Within PET-OMAD-S (machine-learned potential), In2NiCu2Ag3 (R3m) (under 20 GPa pressure) is found to have a cell volume per atom of 13.7 Å3/atom.
Mg3Cd3S2Te4 (Pm) was studied in PBE0, where its calculated min. direct gap equals 2.382 eV.
Within r2SCAN, GaSnCl5 (Immm) is found to have a theoretical density of 3.100 g/cc, a nearest-neighbor distance averaged over all atoms of 2.409 Å, a lattice parameter a of 4.856 Å, a unit cell dimension b of 7.999 Å, a unit cell dimension c of 10.09 Å and a d_avg (Cl site to first-shell neighbours) of 2.375 Å.
Ni3Co4Pt (Pmm2) (+2% isotropic strain within the (010) plane) was studied in HISS, where its calculated energy gap equals 0.00 eV.
Measurements on ZrO2 (P21/c) find a volume of 11.88 Å³/atom (diffraction). Within r2SCAN, m-zirconia is found to have a cell volume per atom of 11.8 Å3/atom.
In the lab, unstrained CuGaS2 (I-42d) shows a band gap of 2.47 eV (295 K, E0(A) transition). chalcopyrite CuGaS2 (I-42d) (-1.2% biaxial strain in the (110) plane) was studied in B1WC, where its calculated energy gap equals 2.07 eV.
MgIn2SnO6 (P-3m1) was studied in MS2, where its calculated min. direct gap equals 0.432 eV.
Within MS-B86bl, Mg4ZrTaFe2Rh8 (I4/mmm) (remark: doubtful: it includes the strain energy of another functional's geometry) is found to have a ΔE_f of -0.54 eV atom⁻¹.